Calculated properties

compound; symmetry; system; method; remark; result; expt.
SnGeSeTe; R3m, rhombohedral; point defect Au_Sn, 1 out of 7; DFT (PBEsol); -; "computed widest gap near the Fermi level 0.259 eV; computed gap between filled and empty levels 0.000 eV"; -
hafnium titanate; Pmma, orthorhombic; point defect Pd_Ti, 25% Pd doping; DFT (r2SCAN); -; "computed widest gap near the Fermi level 1.392 eV; computed gap between filled and empty levels 1.392 eV"; HfTiO4 (orthorhombic, Pbcn): optical gap = 3.42 eV (film, annealed, indirect allowed transition, XPS Hf:Ti 0.38:0.62, optical absorption)
GaAlO3; Cc, monoclinic; point defect P_O (next to 1 Al and 2 Ga), 1 out of 24; HSE06@PBE; doubtful; computed widest gap near the Fermi level 2.433 eV; GaAlO3 (alloy, R-3c): band gap = 6.45 eV (film, XPS energy-loss onset)
molybdenum(IV) selenide; P63/mmc, hexagonal; point defect Ta_Mo, -2% biaxial strain in the (0001) plane, 1/8 doping; GFN1-xTB (tight binding); -; "computed widest gap near the Fermi level 0.773 eV; computed gap between filled and empty levels 0.000 eV"; undoped MoSe2 (2H, P63/mmc): band gap = 1.08 eV (300 K, photocurrent spectroscopy)
LaCeBr6; P-6; S substituting for Br (next to 8 Br, 1 Ce and 2 La), 16.7% S; DFT (PBE); -; "computed widest gap near the Fermi level 0.378 eV; computed gap between filled and empty levels 0.378 eV"; -
AlB5N6; Cm, monoclinic; -; HSE06@PBE; -; "computed widest gap near the Fermi level 3.836 eV; computed gap between filled and empty levels 3.836 eV"; -
MgCdZn4O6; Pmm2, orthorhombic; -; r²SCANh; -; "computed widest gap near the Fermi level 1.991 eV; computed gap between filled and empty levels 1.991 eV"; -
1T-HfS2; P-3m1; neutral S interstitial, 27-atom cell; HSE06@PBE; -; "computed widest gap near the Fermi level 1.753 eV; computed gap between filled and empty levels 1.753 eV"; undoped HfS2 (CdI2-type layered hexagonal, P-3m1): band gap = 2.01 eV (single crystal, 300 K, optical absorption)
MnNiTi2O6; R3; Ga substituting for Ti (site 1 of 2), 1 in 8; MS2; "not the ground state; doubtful"; computed widest gap near the Fermi level 0.728 eV; -
Lu2TaNbO8; P2, monoclinic; -; HSE06@PBE; -; "computed widest gap near the Fermi level 5.638 eV; computed gap between filled and empty levels 5.638 eV"; -
SiGe; Pmma, orthorhombic; neutral point defect Si_Ge, 32-atom supercell; hybrid DFT (HSE06); -; "computed widest gap near the Fermi level 0.964 eV; computed gap between filled and empty levels 0.964 eV"; Si0.5Ge0.5 (alloy, amorphous): optical gap = 1.45 eV (film, hydrogenated a-Si,Ge:H, about 50 at.% Ge, glow discharge, Tauc plot)
copper diphosphide; P21/c, monoclinic; point defect Zn_Cu, 1 out of 8; AM05+U; -; "computed widest gap near the Fermi level 0.738 eV; computed gap between filled and empty levels 0.000 eV"; undoped CuP2 (P21/c): band gap = 1.51 eV (optical absorption edge at room temperature)
GeSi5; Imm2, orthorhombic; point defect Mg_Si (next to 2 Ge and 2 Si), 1 out of 25; r²SCAN0; -; "computed widest gap near the Fermi level 0.848 eV; computed gap between filled and empty levels 0.000 eV; net spin moment of the cell 0.000 μB; largest spin moment on one atom 0.000 μB"; -
rhombohedral aluminium carbide; -; -; revPBE; -; "computed widest gap near the Fermi level 1.314 eV; computed gap between filled and empty levels 1.314 eV"; band gap = 2.3 eV (single crystal, optical absorption)
zinc-blende germanium carbide; -; neutral point defect C_i, 54-atom supercell; DFT (PBE); -; "computed widest gap near the Fermi level 0.751 eV; computed gap between filled and empty levels 0.000 eV"; -
cubic SrF2; Fm-3m; Na substituting for Sr, 1 in 8; DFT (PBEsol); -; "computed widest gap near the Fermi level 6.760 eV; computed gap between filled and empty levels 0.000 eV"; -